Calculations on monoclinic Zr2Hf3N5 (space group No. 12) with DFT (PBEsol) yield a density of states within about 0.2 eV of the Fermi level of 0.316 states/eV per atom.

With PBEsol+DMFT, we obtain for Mg2VPN4 (space group Fmm2) a largest lasting moment of a d shell in the paramagnet of 1.899 μB and a largest instantaneous moment of a d shell of 2.195 μB.

With HSE06 hybrid DFT, we obtain for orthorhombic RuSb (space group No. 62) a calculated band gap of 0.0 eV. When it is measured, the band gap is 0 eV (a metal, no gap).

Calculations on tetragonal Al4NiPtCu2 (space group No. 123) with r2SCAN meta-GGA yield a volume of 13 Å³ per atom.

With DFT (PBEsol), we obtain for vanadium dioxide(R) a volume of 10 Å³ per atom. Measurements on it find a volume of 9.77 Å³/atom (diffraction).

With r2SCAN meta-GGA, we obtain for orthorhombic NiPdPtFe5 (space group No. 74) (remark: doubtful: it includes the strain energy of another functional's geometry) an energy of formation of -0.1 eV per atom.

With r2SCANh, we obtain for HfVF6 (space group I4/mmm) a largest spin moment on one atom of 2.708 μB.

With rVV10, we obtain for C16H12O2Se9 (space group P-1) (on the lattice of C16H12O2S9) a mean electron mass of 5.53 electron masses.

Calculations on monoclinic C10H6Tl2F4N4 (space group No. 12) with r2SCAN+D3(BJ) (remark: without LO-TO splitting) yield a top optical phonon of 3327 cm⁻¹.

With DFT (PBEsol), we obtain for tetragonal InMnGe (space group No. 107) a net moment of 0.5 μB per atom.

Calculations on B1 plutonium monoantimonide with LDA (VWN) yield a density of states within about 0.2 eV of the Fermi level of 4.694 states/eV per atom, a mean Fermi velocity of 0.607 10⁵ m/s, a spin polarisation near the Fermi level of 97.41 % and a largest spin moment on one atom of 4.825 μB. Measurements on it find an ordered moment of 0.63 μB (for Pu).

Calculations on hexagonal In2Pd6Sc (space group No. 189) with HSE06 hybrid DFT yield a volume of 17 Å³ per atom.

With HSE06 hybrid DFT, we obtain for Pb4SnSe3Te2 (space group R-3m) a lattice constant a of 4.438 Å, a lattice constant c of 54.39 Å, a density of 7.732 g/cm³ and a mean distance to the nearest neighbour of 3.108 Å.

With DFT (PBEsol), we obtain for tetragonal Ru2NbV3 (space group No. 123) (with the lattice vectors of V3NbFe2) a calculated band gap of 0.0 eV.

With r2SCAN meta-GGA, we obtain for rhombohedral Sn2Pb5Se2Te5 (space group No. 160) (at p = 1 GPa) a change in volume of -2.040 %.

Calculations on monoclinic C6H6BFO2 (space group No. 14) ((010) plane strained biaxially by +2%, remaining dimensions unchanged) with rVV10 (remark: doubtful) yield a hole mass (harmonic mean over directions) of 3.994 m_e.

With r2SCAN meta-GGA, we obtain for tetragonal SnPb2STe2 (space group No. 139) a mean electron mass of 0.21 electron masses.

With PET-MAD-S 1.6+D3(BJ) (machine-learned potential), we obtain for orthorhombic indium(III) telluride (space group No. 36) (-0.5% equibiaxial strain in (001)) a volume of 33 Å³ per atom. In the lab, unstrained In2Te3 (F-43m) shows a volume of 35.18 Å³/atom (diffraction).

With HISS, we obtain for rhombohedral SnGeSeTe (space group No. 160) a calculated smallest direct gap of 0.655 eV.

Calculations on half-Heusler PtTiGe (ε_[110] = +1.5%, uniaxial) with DFT-LDA (remark: doubtful) yield a mean electron mass of 0.51 electron masses.

With DFT (PBEsol), we obtain for V7InN2 (space group P4/mmm) (remark: doubtful) a density of states within about 0.2 eV of the Fermi level of 1.131 states/eV per atom.

With vdW-DF3-opt2, we obtain for monoclinic BiYCs2S4 (space group No. 10) a volume of 29 Å³ per atom.

With HSE06@PBE, we obtain for tetragonal Sn5Ge3O8 (space group No. 99) (P4mm ordering, 50% unlike pairs) a calculated band gap of 0.8 eV.

With HSE06 hybrid DFT, we obtain for triclinic Cu2MgSiSSe3 (space group No. 1) (P1 ordering, 67% unlike pairs) an energy relative to the Cm order with 67% unlike pairs of 7.564 meV/atom.